MoPt$_3$Al$_2$ [P4/mmm] by HSE06 (remark: without LO-TO splitting) -> highest Γ-point phonon frequency 361 1/cm
hexagonal germanium(IV) oxide by r²SCAN (remark: without LO-TO splitting) -> highest Γ-point phonon frequency 944 1/cm; vs experiment: highest zone-centre phonon = 960 cm⁻¹ (Raman)
B$_2$NP [P3m1], (10$\bar{1}$0) in-plane biaxial strain of +2% by HSE06 (remark: without LO-TO splitting) -> highest Γ-point phonon frequency 959 1/cm
aluminium antimonide, +2% [110] uniaxial strain, lateral dimensions fixed by HSE06 (remark: without LO-TO splitting) -> highest Γ-point phonon frequency 316 1/cm; vs experiment: unstrained AlSb (F-43m): highest zone-centre phonon = 319 cm⁻¹ (infrared reststrahlen reflectivity)
K$_2$YO$_6$I [Fm$\bar{3}$m] by LDA (remark: without LO-TO splitting) -> highest Γ-point phonon frequency 774 1/cm
Fe2Co3Pd [P4mm], on the lattice of Fe2Co3Ni by PBEsol (remark: without LO-TO splitting) -> highest Γ-point phonon frequency 345 1/cm
TiCu$_2$Al [Fm$\bar{3}$m] by PBEsol (remark: without LO-TO splitting) -> highest Γ-point phonon frequency 294 1/cm
LaRuRh$_2$B [P4/mmm] by MACE-MPA-0 (machine-learned potential) (remark: without LO-TO splitting) -> highest Γ-point phonon frequency 483 1/cm
ordered InAs$_{0.25}$Sb$_{0.75}$ [Pmm2], (001) in-plane biaxial strain of -1% by r²SCAN (remark: without LO-TO splitting) -> highest Γ-point phonon frequency 205 1/cm
In$_2$AlBAs$_4$ [Amm2] by PBEsol (remark: without LO-TO splitting) -> highest Γ-point phonon frequency 528 1/cm
α′-Ag$_3$In, under +5.4% shear between [110] and [001] by LDA (remark: without LO-TO splitting) -> highest Γ-point phonon frequency 173 1/cm
BaMgCu$_2$P$_2$ [P$\bar{3}$m1], (11$\bar{2}$0) in-plane biaxial strain of +1% by r²SCAN (remark: without LO-TO splitting) -> highest Γ-point phonon frequency 270 1/cm
1T-tantalum(IV) selenide, under uniaxial strain of +0.8% in the [11$\bar{2}$0] direction by BEEF-vdW (remark: without LO-TO splitting) -> highest Γ-point phonon frequency 256 1/cm
MgZr2O5 [Cmcm] by rigid-ion Morse (force field) (remark: without LO-TO splitting) -> highest Γ-point phonon frequency 898 1/cm
Al$_2$Se$_2$Te [Immm] by LDA (remark: without LO-TO splitting) -> highest Γ-point phonon frequency 324 1/cm
Al$_2$AsPSe$_6$Te$_2$ [P1] by PBEsol (remark: without LO-TO splitting) -> highest Γ-point phonon frequency 404 1/cm
V$_5$Co [P4/mmm] by r²SCAN (remark: without LO-TO splitting) -> highest Γ-point phonon frequency 314 1/cm
ZrTa$_2$Rh$_9$ [P$\bar{3}$m1], under uniaxial strain of -1% in the [11$\bar{2}$0] direction by PET-OMat-S (machine-learned potential) (remark: without LO-TO splitting) -> highest Γ-point phonon frequency 242 1/cm
Ta4Mo [R-3m] by MACE-MPA-0 (machine-learned potential) (remark: without LO-TO splitting) -> highest Γ-point phonon frequency 177 1/cm
Mg2SiO4 [I-42d], at 1.5 GPa by r²SCAN (remark: without LO-TO splitting) -> highest Γ-point phonon frequency 961 1/cm; vs experiment: Mg2SiO4 (Fd-3m) at ambient pressure: highest zone-centre phonon = 834 cm⁻¹ (Raman)
barium fluorozirconate [Fm$\bar{3}$m] by LDA (remark: without LO-TO splitting) -> highest Γ-point phonon frequency 630 1/cm
ordered In$_{0.2}$Al$_{0.8}$P$_{0.8}$Sb$_{0.2}$ [R3m], under uniaxial strain of -3% in the [11$\bar{2}$0] direction by r²SCAN (remark: without LO-TO splitting) -> highest Γ-point phonon frequency 470 1/cm
MgNbZnNi [F-43m] by PBEsol (remark: without LO-TO splitting) -> highest Γ-point phonon frequency 302 1/cm
Zn$_2$HfO$_4$ [C2/m], (010) in-plane biaxial strain of +1% by PBEsol (remark: without LO-TO splitting) -> highest Γ-point phonon frequency 710 1/cm